DFT results

Crystal & Space group & Functional & Remark & Result & measured \\
\hline
Li4Hf3S8 & R-3m & HSE06 & - & theoretical E$_g$ (direct) 1.67 eV & - \\
Mg$_2$Sc$_3$CrS$_8$ & R$\bar{3}$m & HSE06 & - & theoretical E$_g$ (direct) 2.79 eV & - \\
BaGa2GeSe6 & P1 & HSE06 & - & theoretical E$_g$ (direct) 2.88 eV; theoretical band gap with SOC 2.69 eV & BaGa2GeSe6 (R3): band gap = 2.81 eV \\
NaCuTe & P4/nmm & HSE06 & - & theoretical E$_g$ (direct) 1.75 eV; theoretical band gap with SOC 1.52 eV & - \\
BaSe$_2$S & P$\bar{4}$2$_1$m & HSE06 & - & theoretical E$_g$ (direct) 2.02 eV; theoretical band gap with SOC 1.86 eV & - \\
SmScO$_3$ (samarium scandium oxide) & Pnma & HSE06 & 4f levels left out & theoretical E$_g$ (direct) 6.23 eV; theoretical band gap with SOC 6.21 eV & SmScO3 (Pnma): band gap = 5.55 eV (film, ellipsometry) \\
AgMg$_2$AlTe$_4$ & I$\bar{4}$2m & HSE06 & - & theoretical E$_g$ (direct) 2.63 eV; theoretical band gap with SOC 2.40 eV & - \\
CdInAlS$_4$ & I$\bar{4}$ & HSE06 & - & theoretical E$_g$ (direct) 3.19 eV & - \\
CsSm$_2$CuSe$_4$ & Cmcm & HSE06 & 4f levels left out & theoretical E$_g$ (direct) 1.80 eV; theoretical band gap with SOC 1.65 eV & - \\
NiSi3P4 & I-42m & HSE06 & - & theoretical E$_g$ (direct) 0.99 eV & - \\
Sc$_3$BO$_6$ & Cmc2$_1$ & HSE06 & - & theoretical E$_g$ (direct) 5.65 eV & - \\
α-beryllium sulphate & - & HSE06 & - & theoretical E$_g$ (direct) 9.52 eV & - \\
Ca$_2$CdP$_2$ & Cmc2$_1$ & HSE06 & - & theoretical E$_g$ (direct) 2.05 eV & optical gap = 1.98 eV (at an unstated temperature, by optical measurements) \\
CuZn2InS4 & Pmn21 & HSE06 & - & theoretical E$_g$ (direct) 2.06 eV; theoretical band gap with SOC 2.06 eV & - \\
MgAgSb & I-4c2 & HSE06 & - & theoretical E$_g$ (direct) 0.75 eV; theoretical band gap with SOC 0.28 eV & band gap = 0.16 eV (estimate from experiment) \\
Cs$_2$Sn(NH$_2$)$_6$ & P$\bar{3}$ & HSE06 & - & theoretical E$_g$ (direct) 4.25 eV & - \\